Measurements on MgTe (P63mc) find a volume of 32.42 Å³/atom (diffraction). With PET-MAD-S 1.6 (machine-learned potential), we obtain for MgTe [F4̄3m] a volume per atom of 33.7 Å^3/atom.

With PBEsol, we obtain for AlRhW₂ [I4/mmm] a lowest optical phonon frequency at Γ (imaginary shown as negative) of 128.6 1/cm.

With r²SCAN, we obtain for Cd2MnI6 [P-31m] (on the lattice of Ca2MnI6) a total magnetic moment per atom of 0.56 μ_B/atom.

Calculations on PtAl3 [Pmmn] with HSE06 yield a calculated electronic band gap of 0.00 eV.

With r²SCAN, we obtain for Rb2AuBr [R-3m] an E_form of -1.16 eV per atom.

Calculations on Al₃InPSb₃ [Pmm2] with r²SCAN yield an E_form of -0.31 eV per atom.

With r²SCAN, we obtain for Mo₂NiRu [Pmmm] a λep of 0.677 and an electronic mean free path ℓ at 300 K of 5.175 nm.

With LDA (VWN), we obtain for IrMnPtV [Pmmm] (remark: doubtful) a total magnetic moment per atom of 0.32 μ_B/atom.

With r²SCAN, we obtain for AsAuPd₅ [P4/mmm] a density ρ of 11.95 g/cc, a mean nearest-neighbor separation of 2.580 Å, a length of lattice vector a of 3.994 Å, a c of 7.003 Å and a mean distance between the gold site and the 12 closest atoms of 2.838 Å.

Calculations on BeCd2O3 [Imm2] with HSE06 yield a lowest optical phonon frequency at Γ (imaginary shown as negative) of -45.38 1/cm.

Calculations on AsInSeSn [P3m1] with rev-vdW-DF2 yield a G_VRH of 18.20 GPa, a Hill Young's modulus EH of 45.59 GPa, a second-order elastic constant C11 of 76.18 GPa, a second-order elastic constant C12 of 20.13 GPa and a second-order elastic constant C13 of 19.74 GPa.

With PBEsol, we obtain for AsO₄Rb₂Tl [Imm2] a calculated electronic band gap of 3.46 eV.

Calculations on ScSeF [C2/m] with rVV10 yield a volume per atom of 18.4 Å^3/atom.

With PBEsol, we obtain for SrAlGaB2O7 [R3] (+3% biaxial strain in the (0001) plane) (remark: without LO-TO splitting) a highest-frequency Γ mode without LO–TO splitting of 1230 1/cm.

Calculations on O₅Ti₄ [I4/m] with r²SCAN yield a density of states N(E) averaged over approximately EF ± 0.2 eV of 0.440 states/eV per atom.

Calculations on Ga2InAsSb2 [Imm2] (+4.5% uniaxial strain along [001]) with r²SCAN yield an E_strained − E_unstrained of 11.06 meV atom⁻¹ and an axial stress under uniaxial loading (tensile positive) of 2.853 GPa.